Computed values

rhombohedral magnesium tin nitride [R3m] by PBEsol (remark: without LO-TO splitting) -> maximum zone-center phonon frequency (no LO-TO splitting) 663 cm-1
Sb2SeTe2, sheet by PBE (remark: without LO-TO splitting) -> maximum zone-center phonon frequency (no LO-TO splitting) 179 cm-1
rhombohedral HfO<sub>6</sub>Pb<sub>2</sub>Sn [R3m] by SevenNet-l3i5 (machine-learned potential) (remark: without LO-TO splitting) -> maximum zone-center phonon frequency (no LO-TO splitting) 749 cm-1
hexagonal HfSi<sub>2</sub>W [P-6m2], lattice fixed to that of WTiSi<sub>2</sub> by MACE-MPA-0 (machine-learned potential) (remark: without LO-TO splitting) -> maximum zone-center phonon frequency (no LO-TO splitting) 349 cm-1
rhombohedral PbSSeSn [R3m] by r2SCAN (remark: without LO-TO splitting) -> maximum zone-center phonon frequency (no LO-TO splitting) 186 cm-1
In2SeS [P-6m2] by PET-OMat-S+D3(BJ) (machine-learned potential) (remark: without LO-TO splitting) -> maximum zone-center phonon frequency (no LO-TO splitting) 269 cm-1
GaAs [Fm-3m], on the lattice of InAs by GFN1-xTB (tight binding) (remark: without LO-TO splitting) -> maximum zone-center phonon frequency (no LO-TO splitting) 107 cm-1 [experiment: unstrained GaAs (F-43m): highest zone-centre phonon = 268.2 cm⁻¹ (far-infrared ellipsometry)]
rhombohedral BrCs<sub>2</sub>F [R-3m] by PBE (remark: without LO-TO splitting) -> maximum zone-center phonon frequency (no LO-TO splitting) 141 cm-1
monoclinic Al<sub>2</sub>AsP [C2] by PET-MAD-S 1.6 (machine-learned potential) (remark: without LO-TO splitting) -> maximum zone-center phonon frequency (no LO-TO splitting) 436 cm-1
D019 GaTi<sub>3</sub>, under biaxial strain of -1.5% in the (0001) plane by r2SCAN (remark: without LO-TO splitting) -> maximum zone-center phonon frequency (no LO-TO splitting) 313 cm-1
B2 AlNi [Pm-3m] by PBEsol (remark: without LO-TO splitting) -> maximum zone-center phonon frequency (no LO-TO splitting) 303 cm-1
rhombohedral AsCdPTi [R3m], under biaxial strain of -1% in the (0001) plane by PBEsol (remark: without LO-TO splitting) -> maximum zone-center phonon frequency (no LO-TO splitting) 433 cm-1
α-quartz silicon(IV) oxide, uniaxial strain ε = +1% along [1-100] by PBE (remark: without LO-TO splitting) -> maximum zone-center phonon frequency (no LO-TO splitting) 1131 cm-1 [experiment: unstrained SiO2 (P3221): highest zone-centre phonon = 1157 cm⁻¹ (1.5 K, infrared reflectivity fit)]
trigonal GeSi<sub>3</sub> [P3m1] by LDA (remark: without LO-TO splitting) -> maximum zone-center phonon frequency (no LO-TO splitting) 494 cm-1 [experiment: Si0.75Ge0.25 (diamond-type random alloy, Fd-3m): highest zone-centre phonon = 502 cm⁻¹ (film, 300 K, Raman scattering)]
hexagonal BiRuZr [P-62m] by PET-OMat-S (machine-learned potential) (remark: without LO-TO splitting) -> maximum zone-center phonon frequency (no LO-TO splitting) 210 cm-1
GeSi2 [Imm2], at 0.5 GPa by Tersoff (force field) (remark: without LO-TO splitting) -> maximum zone-center phonon frequency (no LO-TO splitting) 518 cm-1
tetragonal GeSi<sub>6</sub>Sn [P-42m], pressure: 2 GPa by LDA (remark: without LO-TO splitting) -> maximum zone-center phonon frequency (no LO-TO splitting) 478 cm-1
cubic K<sub>2</sub>O<sub>6</sub>SbTa [Fm-3m] by PBEsol (remark: without LO-TO splitting) -> maximum zone-center phonon frequency (no LO-TO splitting) 876 cm-1
wurtz-stannite CdLi<sub>2</sub>S<sub>4</sub>Sn by PBEsol (remark: without LO-TO splitting) -> maximum zone-center phonon frequency (no LO-TO splitting) 397 cm-1
wurtzite zinc monoxide [P6<sub>3</sub>mc], uniaxial strain ε = +1% along [1-100] by SevenNet-l3i5 (machine-learned potential) (remark: without LO-TO splitting) -> maximum zone-center phonon frequency (no LO-TO splitting) 509 cm-1 [experiment: ZnO (P63mc): highest zone-centre phonon = 552 cm⁻¹ (the silent B1 mode, at 10 K, by inelastic neutron scattering, on a single crystal)]
monoclinic NO<sub>6</sub>PRb<sub>2</sub> [Pm] by SevenNet-0 (machine-learned potential) (remark: without LO-TO splitting) -> maximum zone-center phonon frequency (no LO-TO splitting) 1312 cm-1
CsCl-type ruthenium monosilicide [Pm-3m] by PBE (remark: without LO-TO splitting) -> maximum zone-center phonon frequency (no LO-TO splitting) 219 cm-1
trigonal titanium(IV) oxide [P3<sub>2</sub>21], under biaxial strain of +1.2% in the (11-20) plane by PBEsol (remark: without LO-TO splitting) -> maximum zone-center phonon frequency (no LO-TO splitting) 971 cm-1 [experiment: unstrained TiO2 (rutile, P42/mnm): highest zone-centre phonon = 826 cm⁻¹ (single crystal, B2g mode)]
monoclinic Ge<sub>2</sub>IrNi<sub>3</sub>Si<sub>2</sub> [Pm] by PET-OMat-S (machine-learned potential) (remark: without LO-TO splitting) -> maximum zone-center phonon frequency (no LO-TO splitting) 404 cm-1